{"compound": "Cs2PtC2", "space_group": "P-3m1", "system": "(11-20) surface, 8.6 Å film", "method": "DFT-PBE", "E_vac − E_CBM [eV]": 1.63}
{"compound": "CsCl-type AgSc (110)", "system": "slab thickness = 14.6 Å", "method": "DFT-PBEsol", "remark": "doubtful: it includes the strain energy of another functional's geometry", "γ_surf [J m⁻²]": 1.31}
{"compound": "ordered Sn0.5Ge0.5O2 (001)", "space_group": "I4_1/a", "system": "slab thickness = 8.2 Å", "method": "DFT-PBE", "⟨d_NN⟩ [Å]": 1.854, "distance between the top and bottom atomic planes of the slab [Å]": 7.434, "smallest interatomic separation [Å]": 1.808}
{"compound": "wulfenite (PbMoO4)", "space_group": "I41/a", "system": "(001) surface, 6.2 Å film", "method": "RPBE", "E_vac − E_CBM [eV]": 3.88}
{"compound": "CoFe", "space_group": "Imma", "system": "(001) surface, 4.0 Å film", "method": "DFT-r2SCAN", "mean density of states in a window of roughly ±0.2 eV centred on E_F [states/eV per atom]": 0.673, "spin polarization ratio near the Fermi energy [%]": -55.14, "highest spin moment of any atom [μB]": 2.996}
{"compound": "ordered Mg0.5Zn0.5O", "space_group": "P3m1", "method": "SCAN", "theoretical maximum bandgap in the neighbourhood of the Fermi energy [eV]": 2.052, "theoretical electronic gap between occupied and empty levels [eV]": 2.052, "expt.": "Mg0.5Zn0.5O (alloy, P63mc): band gap 4.5 eV (film)"}
{"compound": "TiP-type ZrAs", "space_group": "P63/mmc", "method": "DFT-PBE", "length of lattice vector a [Å]": 3.834, "c-axis lattice parameter [Å]": 12.95, "expt.": "a = 3.8, c = 12.87 Å (hexagonal)"}
{"compound": "scheelite zirconium germanate (001)", "system": "slab thickness = 5.3 Å", "method": "vdW-DF-cx", "E_vac − E_VBM [eV]": 7.26}
{"compound": "W2MoTe3SSe2", "system": "sheet", "method": "PET-MAD-S 1.6+D3(BJ) (machine-learned potential)", "ΔE_mix vs. isostructural 2D W2MoS4Se2 and 2D W2MoTe4Se2 [meV per atom]": 22.18}
{"compound": "niobium carbide (110)", "space_group": "F-43m", "system": "slab thickness = 6.8 Å", "method": "DFT-PBEsol", "⟨d_NN⟩ [Å]": 2.021, "distance between the top and bottom atomic planes of the slab [Å]": 5.116, "smallest interatomic separation [Å]": 2.009}
{"compound": "ordered Mg0.5Zn0.5Te (11-20)", "space_group": "P3m1", "system": "slab thickness = 4.4 Å", "method": "DFT-PBEsol", "E_vac − E_CBM [eV]": 3.02}
{"compound": "rock-salt SrS", "space_group": "Fm-3m", "system": "(001) surface, 17.7 Å film", "method": "HSEsol", "theoretical band gap [eV]": 3.21, "expt.": "bulk SrS (rock salt, Fm-3m): band gap 4.3 eV (indirect)"}